TPSS predicts that AlSb (F-43m) has an average volume per atom of 29.9 Å3/atom. As measured, it has a volume of 28.86 Å³/atom (diffraction).
MEAM (force field) predicts that NiPt (R-3m) has an average volume per atom of 13.2 Å3/atom.
PET-OMat-S (machine-learned potential) gives MgFeF4 (Cmmm) an average volume per atom of 12.1 Å3/atom.
PET-OMat-S+D3(BJ) (machine-learned potential) gives SnZnSe2 (R3m) an average volume per atom of 26.9 Å3/atom.
r²SCAN+D3(BJ) predicts that HfZr2S2Se2Te2 (C2) has an average volume per atom of 27.1 Å3/atom.
DFT (r2SCAN) predicts that tetragonal BaTiO3 has an average volume per atom of 13.0 Å3/atom. Measurements on BaTiO3 (P4mm) find a volume of 12.81 Å³/atom (298 K, diffraction).
DFT (PBE) gives InAlO3 (Cm) an average volume per atom of 11.7 Å3/atom.
DFT (LDA) predicts that Ni4Al2BiSb (Pm) has an average volume per atom of 14.4 Å3/atom.